Simulation summary

| Formula | Space group | Case | Method | Remark | Result | experimental value |
|---|---|---|---|---|---|---|
| β-Sn | I4$_1$/amd, tetragonal | - | r²SCAN | - | lowest zone-centre optic mode frequency (negative when imaginary) 48.67 cm-1; 300 K lattice-scattering resistivity in the basal plane 9.537 μΩ-cm; c-axis electron-phonon resistivity at room temperature 16.88 μΩ-cm; electron-phonon coupling strength λ 0.809; electron mean free path at room temperature 8.495 nm | resistivity 9.013 μΩ cm (in the basal plane, 273 K), resistivity 13.3 μΩ cm (tetragonal, along c, 298 K), electron–phonon coupling constant 0.72 (tunnelling) |
| CuGaBr$_4$ | I$\bar{4}$, tetragonal | - | PET-OMAD-S+D3(BJ) (machine-learned potential) | - | lowest zone-centre optic mode frequency (negative when imaginary) 43.48 cm-1; isotropic average of the lattice thermal conductivity tensor at room temperature 0.705 W m⁻¹ K⁻¹; κ$_{lat}$ ⊥ c at room temperature 0.620 W m⁻¹ K⁻¹; c-axis lattice thermal conductivity at room temperature 0.874 W m⁻¹ K⁻¹; lattice thermal conductivity (κ$_{xx}$ + κ$_{yy}$ + κ$_{zz}$)/3 at room temperature with one isotope per element 0.706 W m⁻¹ K⁻¹ | - |
| LaPdSi | I4$_1$md, tetragonal | +2.25% uniaxial strain along [110] | HSE | - | average volume per atom 22 Å³ per atom | - |
| Cd$_3$ZnS$_2$Te$_2$ | P3m1, trigonal | at 1.5 GPa | Stillinger-Weber (force field) | - | average volume per atom 27 Å³ per atom | - |
| B2 TiRu | Pm$\bar{3}$m, cubic | +4.5% shear strain between [001] and [110] | HSE | - | lowest zone-centre optic mode frequency (negative when imaginary) 219.2 cm-1 | - |
| Al5As3Se3 | Pmm2 | - | HSE | - | average volume per atom 24 Å³ per atom | - |
| Ti$_6$Ga$_2$C | Fm$\bar{3}$m, cubic | - | GGA-PBEsol | doubtful: the cell's symmetry or starting geometry may have kept it from a lower structure | cell length a 8.102 Å | - |
| KNa$_2$AuSe$_2$ | Pnnm, orthorhombic | - | r²SCAN | - | Debye temperature Θ$_D$ from the average sound velocity 169.1 K | - |
| Mo$_2$WH$_3$ | Cmcm, orthorhombic | - | RPA@r²SCAN | - | ΔE$_f$ 0.1 eV per atom | - |
| W$_3$Cu$_2$Al$_3$ | P3m1, trigonal | - | EAM (force field) | - | average volume per atom 17 Å³ per atom | - |
| CuPd$_2$In | Fm$\bar{3}$m, cubic | on the lattice of HfPd2In | WC | - | density of electronic states g(E) within roughly 0.2 eV on either side of the Fermi level 0.460 states/eV per atom; average Fermi velocity 7.428 10⁵ m/s | - |
| SnS$_2$ | Pnnm, orthorhombic | on the lattice of PbS2 | GGA-PBEsol | without LO-TO splitting | highest optical phonon frequency at Γ 454 cm-1 | unstrained SnS2 (P-3m1): highest zone-centre phonon 339 cm⁻¹ (single crystal, room-temperature far-infrared reflectivity) |
| SrPdAuSi$_2$ | I$\bar{4}$m2, tetragonal | +2.4% uniaxial strain along [110] | rev-vdW-DF2 | - | density of electronic states g(E) within roughly 0.2 eV on either side of the Fermi level 0.439 states/eV per atom; strain energy 2.382 meV per atom; applied uniaxial stress (σ > 0 for tension) 1.652 GPa | - |
| Ti$_2$Rh | I4/mmm, tetragonal | -2.4% biaxial strain in the (001) plane | LAK | - | average Fermi velocity 4.549 10⁵ m/s; strain energy 16.98 meV per atom; average in-plane normal stress (+ tensile, − compressive) -7.157 GPa | - |
| Ge$_4$S$_7$Te | R3m, rhombohedral | - | PET-MAD-S 1.6 (machine-learned potential) | - | bulk modulus B$_0$ 55 GPa | - |
| Ba$_3$Si$_5$ | P$\bar{6}$2m, hexagonal | - | GGA-PBEsol | - | ΔE$_f$ -0.4 eV per atom | - |
| Pb$_4$CdTe$_5$ | Immm, orthorhombic | - | GGA-PBEsol | - | polycrystalline shear modulus in the Voigt-Reuss-Hill approximation 22.92 GPa; isotropic Young's modulus in the Voigt–Reuss–Hill (VRH) scheme 58.96 GPa; Poisson's ratio (Hill) 0.286; speed of sound (longitudinal, polycrystalline) 3.063 km/s; speed of sound (shear waves, polycrystal) 1.676 km/s; Debye temperature Θ$_D$ from the average sound velocity 175.0 K | - |
| Cs$_5$CuSbAs | R3m, rhombohedral | - | GGA-PBEsol | without LO-TO splitting | highest optical phonon frequency at Γ 262 cm-1 | - |
| Ga$_4$NP$_2$As | Pmm2, orthorhombic | on the lattice of Al4NP2As | HSE | - | calculated smallest direct gap 1.103 eV | - |
| Co$_2$Ni | P$\bar{3}$m1, trigonal | - | vdW-DF2 | - | magnetic moment per atom 1.3 μB/atom | - |
| Li2SnGeSe3S | Cm | +1.6% biaxial strain in the (100) plane | r²SCAN | - | average volume per atom 25 Å³ per atom | - |
| BaH6IrLi | F-43m | - | r²SCAN | - | ΔE$_f$ -0.6 eV per atom | - |
| In$_3$AlSbPAs$_2$ | Cm, monoclinic | - | LAK | doubtful: it includes the strain energy of another functional's geometry | ΔE$_f$ -0.4 eV per atom | - |
| L10 NiPd | - | - | GGA-PBEsol | doubtful | D$_{calc}$ 10.82 g/cm3; average nearest-neighbor distance 2.551 Å; cell length a 3.053 Å; lattice constant c 2.717 Å; mean bond length between the Ni site and its 14 nearest neighbours 2.718 Å | - |
| NiAuIn | Imma | - | SevenNet-0 (machine-learned potential) | doubtful: it relaxed to a cell whose proportions differ from the given one's by over 8% | lowest zone-centre optic mode frequency (negative when imaginary) 12.61 cm-1 | - |
| BaCaH$_2$N$_2$ | I4$_1$md, tetragonal | - | RPA@r²SCAN | doubtful: the cell and its end members may not have kept one structure | ΔH$_{mix}$ relative to BaHN (I4mm) and CaHN (I4mm) 67.89 meV per atom | - |
| L12-ordered CoPd$_3$ | - | - | r²SCAN+rVV10 | - | magnetic moment per atom 0.8 μB/atom | CoPd3 (phase not stated): saturation moment per atom 0.85 μB (extrapolated to 0 K and infinite field, magnetic induction) |
| Cs2KRbPt2C4 | Cm | -2% biaxial strain in the (010) plane | HSE | - | cell length a 13.89 Å; cell length b 5.623 Å; lattice constant c 9.397 Å; D$_{calc}$ 5.090 g/cm3; average nearest-neighbor distance 2.163 Å; shortest Rb nearest-neighbour distance 3.258 Å | - |
| Ca3GaN3 | P4/mmm | - | HSEsol | - | calculated energy gap 0.0 eV | - |
| PbSnS2 | Amm2 | - | r²SCAN+rVV10 | - | calculated energy gap 0.7 eV | PbSnS2 (Pnma): optical gap 1.05 eV |
| Hf$_2$WAl$_3$ | R$\bar{3}$m, rhombohedral | -1.5% uniaxial strain along [0001] | PET-OMAD-S (machine-learned potential) | - | strain energy 2.443 meV per atom; applied uniaxial stress (σ > 0 for tension) -3.146 GPa | - |
| Mg2ZnS3 | P63/mcm | on the lattice of Mg2ZnSe3 | r²SCAN | - | average nearest-neighbor distance 2.474 Å; first-shell ⟨d⟩ at the S site 2.333 Å | - |